Simulation summary

| Formula | Space group | System | Functional | Remark | Result | lab value |
|---|---|---|---|---|---|---|
| Hf3Ta3W2C8 | P2/m | - | r2SCAN+SOC | - | near-Fermi-level density of states (DOS, window half-width ≈ 0.4 eV) 0.286 states/eV per atom | - |
| Hf3Mn2Ag(110) surface | P4/mmm | 4.4 Å film | DFT-PBEsol | - | magnetization M 0.44 μB/atom | - |
| Cd2Zn2S3Te | P3m1 | Bi substituting for Te (next to 1 Cd and 3 Zn), 1 in 6 | SevenNet-0 (machine-learned potential) | - | ΔE_sub 1.27 eV | - |
| Sr2Rh4Sn3Sb | P-4m2 | neutral vacancy on the rhodium sublattice (site 1 of 3), 30-atom cell, from the pure elements | DFT-HSE06 | doubtful: it includes the strain energy of another functional's geometry | defect formation enthalpy ΔHf 1.33 eV | - |
| YMnFeGe2(100) surface | I-4m2 | 7.8 Å film | DFT-HSE06 | - | near-Fermi-level density of states (DOS, window half-width ≈ 0.2 eV) 0.326 states/eV per atom; spin polarisation in the vicinity of the Fermi level -26.55 %; largest local spin magnetic moment μ_spin 4.075 μB | - |
| MnCrAl2B2 | C2/m | - | DFT-HSE06 | - | near-Fermi-level density of states (DOS, window half-width ≈ 0.4 eV) 0.337 states/eV per atom; ΔH_mix relative to MnAlB (Cmmm) and CrAlB (Cmmm) 1.954 meV atom⁻¹ | - |
| TiTaFeCo | F-43m | neutral tantalum antisite on the cobalt site, 32-atom cell, from the pure elements | DFT-PBEsol | - | defect formation enthalpy ΔHf 1.05 eV | - |
| Ta3MoS6Se2 | Imm2 | - | rVV10 | - | near-Fermi-level density of states (DOS, window half-width ≈ 0.4 eV) 0.561 states/eV per atom | - |
| ordered Cd0.25Hg0.75Se0.75Te0.25 | R3m | - | DFT-PBEsol | - | GH 13.87 GPa; Young's modulus E in the Hill approximation 37.98 GPa; single-crystal elastic constant C11 70.93 GPa; single-crystal elastic constant C12 38.50 GPa; single-crystal elastic constant C13 34.84 GPa; single-crystal elastic constant C33 76.74 GPa | - |
| Nb2WMo2S10 | - | V substituting for Mo (site 2 of 2) in a sheet, 1 in 4 | rev-vdW-DF2 | - | workfunction 6.16 eV | - |
| RhIn2(10-10) surface | P-62m | 19.2 Å film | N12 | - | near-Fermi-level density of states (DOS, window half-width ≈ 0.2 eV) 0.452 states/eV per atom | - |
| copper germanate | P2_1/c | - | r2SCAN+D3(BJ) | - | mean atomic volume 10.1 Å3/atom | CuGeO3 (Pmma): volume 11.98 Å³/atom (diffraction) |
| WSnS3Te(010) surface | Imm2 | 8.7 Å film | DFT-r2SCAN | - | average nearest-neighbor distance 2.462 angstrom; separation of the film's two opposite outermost atomic planes 7.930 angstrom; shortest interatomic contact 2.308 angstrom | - |
| ordered Ge0.5Si5.5C | Cm | neutral vacancy on the carbon sublattice (site 1 of 2), 28-atom cell | DFT-HSE06 | doubtful: a label or description may not fit the structure that was computed | near-Fermi-level density of states (DOS, window half-width ≈ 0.4 eV) 0.106 states/eV per atom | - |
| Ti3Ru3Ir2PtSn3 | Imm2 | - | DFT (LDA) | doubtful: it includes the strain energy of another functional's geometry | ΔH_mix relative to TiRuIrSn (I-4m2) and TiRuPtSn (I-4m2) -1.595 meV atom⁻¹ | - |
| Ti4Ag3(110) surface | I4/mmm | 10.2 Å film | DFT-PBEsol | - | near-Fermi-level density of states (DOS, window half-width ≈ 0.2 eV) 1.214 states/eV per atom | - |
| BaSc2O4 | I4_1/amd | lutetium replacing scandium, 1 in 8 | DFT (LDA) | - | computed max. energy gap near EF 3.019 eV; computed ε(lowest unoccupied) − ε(highest occupied) 3.019 eV | - |
| Sc2ZrS3 | P6_3/mmc | - | DFT-HSE06 | - | near-Fermi-level density of states (DOS, window half-width ≈ 0.4 eV) 0.341 states/eV per atom | - |
| TaCo2Al | Fm-3m | Cr substituting for Al, 1 in 8 | PBEsol+DMFT | - | largest lasting magnetic moment of any d shell in the paramagnetic regime 3.576 μB; max. d-shell μ_inst 3.799 μB | - |
| ordered K0.5Na0.5HgBr3(11-20) surface | R-3 | 10.7 Å film | DFT-PBEsol | - | EA 4.23 eV | - |
| FeZnSn2O6 | R3 | cobalt replacing iron, 1 in 4 | r2SCAN+rVV10 | doubtful: the cells may differ in a second way, such as a distortion that only some of them made, so their differences needn't come from the stated change | near-Fermi-level density of states (DOS, window half-width ≈ 0.4 eV) 0.121 states/eV per atom; spin polarisation in the vicinity of the Fermi level -90.48 %; total magnetization of the cell 15.22 μB; largest local spin magnetic moment μ_spin 3.556 μB | - |
| CaYIr2Ga(100) surface | Imm2 | 10.1 Å film | HSEsol | doubtful: it includes the strain energy of another functional's geometry | surface energy γ 1.46 J/m2 | - |
| WPt5Zn4 | P4/mmm | - | r2SCAN+rVV10 | - | computed band gap 0.00 eV | - |
| Ti3CuAl2 | P2/m | - | DFT-PBEsol | without LO-TO splitting | highest phonon wavenumber at q = 0 (without LO–TO splitting) 355 cm^-1 | - |
| Ba6PtAu2Zn | R3 | neutral vacancy on the gold sublattice (next to 6 Ba and 1 Pt), 30-atom cell | r2SCAN+SOC | - | near-Fermi-level density of states (DOS, window half-width ≈ 0.4 eV) 0.839 states/eV per atom | - |
| Sc5Pd4Au(110) surface | P4/mmm | 9.2 Å film | DFT-HSE06 | - | workfunction 3.50 eV | - |
| MoPt6Pd | P4/mmm | - | DFT-PBEsol | - | near-Fermi-level density of states (DOS, window half-width ≈ 0.4 eV) 0.965 states/eV per atom | - |
| Zr2ZnAl(010) surface | Amm2 | 5.0 Å film | r2SCAN+rVV10+SOC | doubtful: it includes the strain energy of another functional's geometry | surface energy γ 1.97 J/m2 | - |
| LiSc2RuO6 | P2_1/c | neutral vacancy on the ruthenium sublattice, 40-atom cell | PBEsol+DMFT | not the ground state | largest lasting magnetic moment of any d shell in the paramagnetic regime 1.634 μB; max. d-shell μ_inst 2.181 μB | - |
| Ga5AlAs4Sb2 | P3m1 | - | BEEF-vdW | - | computed ε(lowest unoccupied) − ε(highest occupied) 0.000 eV | - |
| TiV3B4 | Cm | - | RPA@r2SCAN | - | formation energy from the elements -0.84 eV atom⁻¹ | - |
| Fe2AlSi(110) surface | P4/mmm | 11.8 Å film | DFT-r2SCAN | - | average nearest-neighbor distance 2.359 angstrom; separation of the film's two opposite outermost atomic planes 10.05 angstrom; shortest interatomic contact 2.274 angstrom | - |